Computed values

As2 Ga1 Ni7 (space group I4/mmm) by PET-OMat-S (machine-learned potential) => C44 86.64 GPa, Poisson's ratio (Hill) 0.353, v_L (polycrystal) 5.284 km s⁻¹, transverse elastic wave velocity in the polycrystal 2.517 km s⁻¹, θ_D from elastic constants 361.7 K
Hg2 S1 Te2 Zn1 (space group I-4m2), (100) slab, 10.9 Å slab by r²SCAN => theoretical E_gap 0.8 eV
ordered In0.25Ga0.5Al0.25As (space group Amm2), zinc substituting for aluminum, 1-in-4 replacement by PBEsol+D3(BJ) (remark: doubtful: it includes the strain energy of another functional's geometry) => substitution energy E_sub 0.9 eV
MoPt (space group P4/mmm) by PBEsol+DMFT => largest local d moment surviving at long times in the paramagnet 0.108 μ_B, highest instantaneous on-site magnetic moment of the d electrons 1.772 μ_B, quasiparticle mass enhancement factor m*/m_b 1.105
Pt2 Sc3 Sn3 (space group P-62m), (10-10) slab, 12.8 Å slab by SOGGA => WF 3.8 eV
U2RhC2 (space group I4/mmm), (001) surface, 6.2 Å film by r²SCAN (remark: doubtful: the cell isn't fully relaxed) => magnetization M 0.6 μ_B/atom
Co1 Fe1 Ti3 Zn1 (space group I4/mmm) by GGA-PBEsol => near-Fermi-level density of states (DOS, window half-width ≈ 0.4 eV) 0.838 states/eV per atom, spin polarisation near the Fermi level 16.53 %, maximum local spin moment 0.701 μ_B
Co3Pt4Cu (space group P4/mmm), (110) surface, 3.8 Å film by r²SCAN => WF 5.2 eV
Ag1 I1 Te1 (space group C2/m), (100) slab, 10.9 Å slab by HSE => EA 4.9 eV
Pt1 Sr1 Zn1 (space group P-6m2) by optB88-vdW => near-Fermi-level density of states (DOS, window half-width ≈ 0.2 eV) 0.359 states/eV per atom, mean magnitude of the group velocity on the Fermi surface 7.070 10⁵ m/s
Al2 Cu4 Y1 (space group I4/mmm), (101) slab, 4.0 Å slab by HISS => WF 4.6 eV
Si10 Ta1 V2 W2 (space group I4/mmm), molybdenum substituting for tungsten, doped with 12.5% molybdenum by GGA-PBEsol => near-Fermi-level density of states (DOS, window half-width ≈ 0.4 eV) 0.287 states/eV per atom
La2MnPd3Sb4 (space group C222), In substituting for Sb (site 2 of 3), 1 in 12 by GGA-PBEsol (remark: not the ground state) => near-Fermi-level density of states (DOS, window half-width ≈ 0.4 eV) 0.557 states/eV per atom, spin polarisation near the Fermi level -29.40 %, net magnetic moment of the simulation cell (spin only) 11.62 μ_B, maximum local spin moment 3.579 μ_B
SrTiO3 (space group Imma), Ta substituting for Ti, 1 in 6 by GGA-PBEsol => substitution energy E_sub 0.7 eV
calcium zirconium hexafluoride (space group Cmme), sodium substituting for calcium, 1-in-4 replacement by r2SCAN+rVV10 => net magnetic moment of the simulation cell (spin only) 1 μ_B, maximum local spin moment 0.156 μ_B
At2 C1 Lu2 (space group P-3m1), 2D sheet, 3-layer stack by r2SCAN+D3(BJ) => EA 4.1 eV
Br3 Cl1 Pd1 Tl2 (space group Amm2), (010) slab, 20.2 Å slab by HSE => E_vac − E_VBM 5.8 eV
B1 Ca1 Pt3 (space group P-31m), neutral interstitial argon atom, 30-atom cell, chemical potentials of the pure elements by PET-OMat-S (machine-learned potential) => formation enthalpy 6.1 eV
Cu3 La2 O6 Y1 (space group C2/m) by GGA-PBEsol (remark: doubtful) => hole effective mass m_h* harmonically averaged over directions 1.934 mₑ
Ag4 Al3 (space group I4/mmm) by r²SCAN => theoretical E_gap 0.0 eV
C2 Cr1 Mo1 (space group P63/mmc) by SevenNet-0 (machine-learned potential) => incompressibility 264 GPa
Ti5Si (space group Cmmm), Mo substituting for Ti (site 1 of 3), 1 in 30 by r²SCAN => near-Fermi-level density of states (DOS, window half-width ≈ 0.4 eV) 1.206 states/eV per atom
copper(II) metasilicate (space group Pmma), germanium substituting for copper, 1-in-6 replacement by DD-r2SCANH (remark: not the ground state; doubtful) => theoretical maximum gap around the Fermi energy 4.704 eV [lab value: undoped CuSiO3 (dehydrated dioptase, R-3): band gap = 3.52 eV (powder, 300 K, UV-VIS reflectance)]
Sc2ZrGaN (space group P4/mmm), neutral Zr vacancy, 30-atom cell, from the pure elements by HSE (remark: doubtful: it includes the strain energy of another functional's geometry) => formation enthalpy 1.5 eV